Calculated properties

formula & space group & case & functional & remark & result & observed \\
\hline
Al$_2$O$_3$ (aluminum oxide) & P6$_3$/mmc, No. 194 & - & DD-PBE0 & - & calculated largest E$_g$ near the Fermi energy 7.762 eV; calculated energy of the lowest unoccupied state relative to the highest occupied state 7.762 eV & Al2O3 (hR10, R-3c): band gap 8.7 eV (ceramic, >99% purity) \\
ordered Cd$_{0.4}$Zn$_{0.6}$Te & R3m, No. 160 & neutral Cd$_{Te}$ center (site 3 of 5), 40-atom host supercell & HSE06 & - & calculated largest E$_g$ near the Fermi energy 0.977 eV & Cd0.4Zn0.6Te (alloy, zinc blende, F-43m): optical gap 1.7 eV (film, direct; thermally evaporated, annealed at 400 C in Ar, UV-VIS-NIR spectroscopy) \\
AlIn$_2$PSb$_2$ & I$\bar{4}$m2, No. 119 & Ge$_{Al}$ center, 1-in-5 replacement & r2SCAN+rVV10 & - & calculated largest E$_g$ near the Fermi energy 0.312 eV; calculated energy of the lowest unoccupied state relative to the highest occupied state 0.000 eV & - \\
niobium trisulfide-I & P$\bar{1}$, No. 2 & Si$_{S}$ center (site 4 of 6), 1-in-24 replacement & DSH & - & calculated largest E$_g$ near the Fermi energy 1.015 eV; calculated energy of the lowest unoccupied state relative to the highest occupied state 1.015 eV & undoped NbS3 (P-1): band gap 1.0 eV (photoconduction edge) \\
SrTe$_3$ & P$\bar{4}$2$_1$m, No. 113 & Bi$_{Te}$ center (4-fold site), 1-in-24 replacement & optB88-vdW & - & calculated largest E$_g$ near the Fermi energy 0.407 eV; calculated energy of the lowest unoccupied state relative to the highest occupied state 0.000 eV & - \\
ordered In$_{0.5}$Al$_{0.5}$P & Pmm2, No. 25 & neutral V$_{In}$ center (site 3 of 3), 24-atom host supercell & DD-RSH-CAM & doubtful: the moment doesn't fit the electron count, so bands are partly filled on this k-mesh & calculated largest E$_g$ near the Fermi energy 1.294 eV; calculated energy of the lowest unoccupied state relative to the highest occupied state 0.000 eV; net spin magnetisation per cell 0.750 μ_B; largest on-site spin moment 0.085 μ_B & In0.5Al0.5P (alloy, F-43m): smallest direct gap 2.69 eV (film, 5 K) \\
MgV2ZrO6 & R3 & neutral F interstitial, 40-atom cell & HSE06 & doubtful: the result may owe much to the strain of another method's geometry & calculated largest E$_g$ near the Fermi energy 1.021 eV; calculated energy of the lowest unoccupied state relative to the highest occupied state 0.691 eV & - \\
MgSeO$_4$ (magnesium selenate) & I$\bar{4}$, No. 82 & - & evGW0@PBEsol & - & calculated largest E$_g$ near the Fermi energy 8.450 eV; calculated energy of the lowest unoccupied state relative to the highest occupied state 8.450 eV & - \\